Computed values

Q: What does EAM (force field) give for FePt3Ni3(11-20) (R3m) (thickness t = 4.0 Å)?
A: The surface energy per unit area is 2.48 J m⁻².

Q: What does DFT (r2SCAN) give for Mg3ZnPt6Si2 (R3m)?
A: The electronic density of states near the Fermi level (within about 0.4 eV) is 0.241 states/eV per atom and the maximum zone-centre vibrational frequency of the computational cell is 478.3 cm-1.

Task: estimate the DFT-PBEsol result for Ba8Rh2AsP (P-1).
Answer: V/N 45.8 A^3/atom

Q: What does PET-OMAD-S (machine-learned potential) give for V4Pt5Au(110) (P4/mmm) (thickness t = 7.6 Å)?
A: The surface energy per unit area is 2.59 J m⁻².

Task: estimate the DFT-PBEsol result for CsMgInAs2(010) (C2/m) (thickness t = 4.4 Å).
Answer: ionisation energy 4.12 eV

Task: estimate the hybrid DFT (HSE06) result for Pt at the Ge position in Cu2ZnGeTe4 (I-42m) (1 out of 4).
Answer: calculated highest occupied to lowest unoccupied eigenvalue gap 0.000 eV

Task: estimate the BEEF-vdW result for the (010) surface of MgZr3Pt2PdAl2 (Amm2) (18.6 Å film).
Answer: work function 4.08 eV

Task: estimate the DFT (r2SCAN) result for a (11-20) film of Zr2InN (≈10-Å-thick layer with the outermost In substituted by Al, indices in the ordered crystal's lattice basis).
Answer: work function 3.20 eV

Experiment gives SrIn2P2 (P63/mmc) a volume of 25.86 Å³/atom (90 K, diffraction).
Task: estimate the DFT-PBEsol result for SrIn2P2 (R-3m).
Answer: V/N 25.7 A^3/atom

Q: What does DFT (r2SCAN) give for a neutral P vacancy (site 1 of 2) in RbNaMg2P2 (P4mm) (periodic cell with 24 atoms)?
A: The maximum spin magnetic moment on a single atom is 0.038 μB.

Experiment gives GaAl2N3 (alloy, P63mc) a band gap of 4.87 eV (film, optical transmittance and reflectance).
Q: What does hybrid DFT (HSE06) give for GaAl2N3(100) (I-4m2) (thickness t = 4.7 Å)?
A: The calculated energy band gap is 2.69 eV.

Task: estimate the optPBE-vdW result for Ti at the Hf position in Hf4GeSi (P4/mcc) (1 out of 16).
Answer: electronic density of states near the Fermi level (within about 0.4 eV) 0.483 states/eV per atom

Q: What does AM05 give for WVO4 (I41md)?
A: The electronic density of states near the Fermi level (within about 0.4 eV) is 0.404 states/eV per atom.

Q: What does BLYP give for a neutral Hg vacancy (next to 2 Se and 2 Te) in Hg3SSeTe (Imm2) (supercell size: 30 atoms, reference: pure elements) (remark: doubtful: it includes the strain energy of another functional's geometry)?
A: The E_f is 1.09 eV.

Task: estimate the DD-RSH-CAM result for Bi at the Se position in KLi2SbSe4 (I-42m) (1 out of 16) (remark: doubtful).
Answer: total spin magnetic moment of the cell 1 μB

Task: estimate the BLYP result for Co substituting for Ni in Sc5Ni2Sn (Fmmm) (1 in 8) (remark: doubtful: it includes the strain energy of another functional's geometry).
Answer: energy of substitution 0.26 eV